Computed values

Calculations on Ca2YHfP4 (P2/m) with DFT (r2SCAN) yield an imaginary part of the interband dielectric function at 3 eV of 5.4 and an imaginary part of the interband dielectric function at 5 eV of 9.3.
Calculations on lithium nickel fluoride (Li2Ni3F8) (C2/m) with r²SCAN+U yield a CBM effective mass of 9.50 m_e.
With DFT (r2SCAN), we obtain for akimotoite (MgSiO3) (R-3) a bulk modulus divided by modulus of rigidity of 1.58, a longitudinal wave velocity of 10.1 km/s, a shear-wave speed cs of 5.94 km/s, a mean sound velocity vm of 6.58 km/s, a Debye temperature of 951 K and a minimum lattice thermal conductivity κ_min of 2.9 W/m-K. In experiments on it, the longitudinal speed of sound is 10.11 km/s (ilmenite, 298 K, VRH aggregate from single-crystal moduli), the transverse speed of sound is 5.89 km/s (ilmenite, 298 K, isotropic average from elastic moduli) and the Debye temperature is 943 K (ilmenite, 298 K, from elastic constants, from room-temperature elastic moduli). In experiments on MgSiO3 (Pbca), the mean speed of sound is 5.376 km/s (measured elastic constants).
Calculations on K2Cu5(OH)4Cl8·2H2O (Pc) with r²SCAN+U yield a dNN(O–H) of 0.97 Å, a dNN(Cu–O) of 1.96 Å, a dNN(Cu–Cl) of 2.21 Å and a dNN(K–O) of 2.73 Å.
With r²SCAN+rVV10, we obtain for barium phosphide (Ba5P9) (Fdd2) an absorption cross section per unit volume of a small sphere in water from 400 to 700 nm of 7.4 μm²/μm³ and an absorption cross section per unit volume of a small sphere in water from 700 to 1350 nm of 2.8 μm²/μm³.
With DFT (r2SCAN), we obtain for Li4 O6 Rh1 Sb1 (C2) an effective hole mass parallel to b of 4.5 m_e, a mh* at 2° from [101] of 5.7 m_e and a mh* at 3° from [10−1] of 7.4 m_e.
With DFT (r2SCAN), we obtain for La4YAg5 (P4/mmm) a width of the hyperbolic frequency range of 0.00 eV and a mean imaginary part of the interband dielectric function from 800 to 2500 nm of 25.
Calculations on strontium silver plutonium chloride (SrAg2PuCl8) (P-1) with r²SCAN+U yield an average volume per atom of 28.6 Å³/atom.
Calculations on C32H30CoN2O10 (P-1) with hybrid DFT (HSE06) yield a computed Eg of 4.06 eV.
With hybrid DFT (HSE06), we obtain for cesium potassium rhodium fluoride (CsKRhF6) (P312) a max. abs. magnetic moment per Rh atom (within atomic spheres) of 0.64 μ_B.
With r²SCAN+rVV10, we obtain for the 119Sn Mössbauer spectrum of InSnSe2 (R-3m) a δ(Sn) relative to CaSnO3 or SnO2 of 3.55 mm/s, a QS(Sn) of 0.04 mm/s, a principal EFG component Vzz at the Sn site of -0.50 ×10²¹ V/m² and an asymmetry parameter η of the Sn EFG tensor of 0.00.
Calculations on potassium actinium fluoride (KAc4F13) (I-4) with DFT (r2SCAN) yield a convex hull distance ΔE_hull of 7 meV per atom, an E_coh of 5.86 eV per atom, a crystal density of 7.08 g cm⁻³ and a heat of formation with spin-orbit effects included of -4.389 eV per atom.
With r²SCAN+rVV10, we obtain for CsHgTe (Immm) a convex hull distance ΔE_hull of 20 meV per atom, an E_coh of 2.12 eV per atom, a crystal density of 6.39 g cm⁻³ and a heat of formation with spin-orbit effects included of -0.789 eV per atom.
Calculations on platinum zirconium silicide (Pt2ZrSi) (Cmcm) with DFT (r2SCAN) yield a g(EF) of 0.37 per eV per atom.
Calculations on Cu5ZnGe (Cmmm) with DFT (r2SCAN) yield an average volume per atom of 13.2 Å³/atom.
With DFT (r2SCAN), we obtain for FeCoPt2 (P4/mmm) a Fe 3d partial density of states at the Fermi level per eV per Fe atom of 0.41, a Co 3d partial density of states at the Fermi level per eV per Co atom of 0.51 and a Pt 5d partial density of states at the Fermi level per eV per Pt atom of 0.19.
Calculations on YbAlPO (Pmc21) with DFT (r2SCAN) yield a CBM effective mass of 0.34 m_e.
Calculations on P1 Pd2 Si1 Yb1 (I4mm) with DFT (r2SCAN) yield an imaginary part of the interband dielectric function at 0.5 eV of 63, an imaginary part of the interband dielectric function at 0.75 eV of 40, an imaginary part of the interband dielectric function at 1 eV of 21, an imaginary part of the interband dielectric function at 1.25 eV of 17, an imaginary part of the interband dielectric function at 1.5 eV of 15 and an imaginary part of the interband dielectric function at 2 eV of 13.
Calculations on lanthanum iron cobalt phosphide (La2Fe6Co6P7) (P-6) with DFT (r2SCAN) yield a dNN(Co–P) of 2.14 Å, a dNN(Fe–P) of 2.23 Å and a dNN(La–P) of 2.92 Å.
With r²SCAN+rVV10, we obtain for sodium indium zirconium bromide (NaInZrBr6) (P-31c) an In 5s electron count per atom (filled states) of 1.9, a DOS-weighted average of E − E_VBM over occupied In 5s states of -2.50 eV, an In 5p electron count per atom (filled states) of 0.8, a Zr 4d electron count per atom (filled states) of 2.5, a Br 4p electron count per atom (filled states) of 5.4 and a DOS-weighted average of E − E_VBM over occupied Br 4p states of -2.79 eV.
With DFT (r2SCAN), we obtain for the Sr-Ca-Sn compound Sr3Ca4Sn4 (Immm) an average volume per atom of 34.7 Å³/atom.
Calculations on sodium zirconium fluoride (NaZr2F8) (C2/m) with DFT (r2SCAN) yield an average volume per atom of 11.8 Å³/atom.
Calculations on sodium calcium molybdenum fluoride (Na2CaMoF8) (Pmmm) with r²SCAN+U yield an effective mass of electrons along the crystallographic a axis of 0.68 m_e and an electron effective mass along b of 25 m_e.
With r²SCAN+U, we obtain for sodium manganese oxide (Na2MnO2) (C2/c) a me* at 23° from the ab-plane normal of 0.42 m_e and a me* perpendicular to that axis of 0.40 m_e.